{"compound": "GaB₂As₃", "space_group": "Imm2, No. 44", "system": "+0.5% biaxial strain in the (001) plane", "method": "PBE", "conduction-band effective mass [m₀]": 0.28}
{"compound": "Mg2ZnO3", "space_group": "P-3m1", "system": "+1.6% uniaxial strain along [0001]", "method": "r2SCAN+D4", "conduction-band effective mass [m₀]": 0.34}
{"compound": "ScGaZnO4", "space_group": "R3m", "system": "on the lattice of InGaZnO4", "method": "PBE", "conduction-band effective mass [m₀]": 0.31}
{"compound": "Mg₅Zn₃S₄Se₄", "space_group": "Cm, No. 8", "system": "on the lattice of Cd5Zn3S4Se4", "method": "PBEsol", "conduction-band effective mass [m₀]": 0.18}
{"compound": "SrCaTi2O6", "space_group": "I-42m", "system": "+4.5% shear strain between [100] and [001]", "method": "vdW-DF2", "conduction-band effective mass [m₀]": 0.87}
{"compound": "ordered Mg₀.₅Zn₀.₅Se", "space_group": "R3m, No. 160", "method": "LDA", "conduction-band effective mass [m₀]": 0.12}
{"compound": "YLuSi₂O₇", "space_group": "C2, No. 5", "method": "PBEsol", "conduction-band effective mass [m₀]": 0.48}
{"compound": "ordered Hf₀.₅Zr₀.₅O₂", "space_group": "Pmmn, No. 59", "method": "vdW-DF2", "remark": "doubtful: the differences between the cells may be largely numerical noise or rounding", "conduction-band effective mass [m₀]": 0.99}
{"compound": "CuAlW₂O₈", "space_group": "C2/c, No. 15", "method": "PBE", "conduction-band effective mass [m₀]": 1.50}
{"compound": "MgInAlO₄", "space_group": "Imma, No. 74", "system": "-0.75% biaxial strain in the (001) plane", "method": "r2SCAN", "conduction-band effective mass [m₀]": 0.33}
{"compound": "Cs2Pb2ClBr5", "space_group": "Fmm2", "system": "-2.4% biaxial strain in the (010) plane, other dimensions held", "method": "LDA", "conduction-band effective mass [m₀]": 0.21}
{"compound": "WMoS₂Se₂", "space_group": "P3m1, No. 156", "method": "optB86b-vdW", "conduction-band effective mass [m₀]": 0.55}
{"compound": "ordered Ga₀.₅Al₀.₅P", "space_group": "Pmn2₁, No. 31", "method": "r2SCAN", "remark": "doubtful", "conduction-band effective mass [m₀]": 0.35}
{"compound": "ordered W₀.₇₅Mo₀.₂₅Se₂", "space_group": "Pmm2, No. 25", "system": "+3% biaxial strain in the (010) plane", "method": "rev-vdW-DF2", "conduction-band effective mass [m₀]": 0.60}
{"compound": "Sn2HfS6", "space_group": "P-3m1", "method": "RPBE", "conduction-band effective mass [m₀]": 0.54}
{"compound": "Mg₂CdZn₂O₅", "space_group": "R3m, No. 160", "system": "-1.5% uniaxial strain along [0001]", "method": "PBEsol", "conduction-band effective mass [m₀]": 0.19}
{"compound": "LuYAl₂O₆", "space_group": "P4/mmm, No. 123", "method": "optB88-vdW", "conduction-band effective mass [m₀]": 0.47}
{"compound": "HfZr₂SnO₈", "space_group": "Pmm2, No. 25", "method": "PBEsol+U", "conduction-band effective mass [m₀]": 0.45}
{"compound": "HfGe₂Si₃N₈", "space_group": "C2, No. 5", "system": "-3% biaxial strain in the (001) plane, other dimensions held", "method": "PBEsol", "conduction-band effective mass [m₀]": 0.51}
{"compound": "YInN₂", "space_group": "R-3m, No. 166", "system": "on the lattice of ScInN2", "method": "WC", "conduction-band effective mass [m₀]": 0.53}
{"compound": "LiPSe₂", "space_group": "Cc, No. 9", "method": "LDA", "remark": "doubtful", "conduction-band effective mass [m₀]": 0.38}
{"compound": "B₃PSb₂", "space_group": "P3m1, No. 156", "system": "+2% biaxial strain in the (0001) plane", "method": "r2SCAN", "conduction-band effective mass [m₀]": 0.37}
{"compound": "CdMgSSe", "space_group": "P3m1, No. 156", "system": "+1.5% biaxial strain in the (11-20) plane, other dimensions held", "method": "PBEsol", "conduction-band effective mass [m₀]": 0.15}
{"compound": "wurtzite ZnO", "method": "PBE+D3(BJ)", "conduction-band effective mass [m₀]": 0.14, "measured": "electron mass 0.24 mₑ"}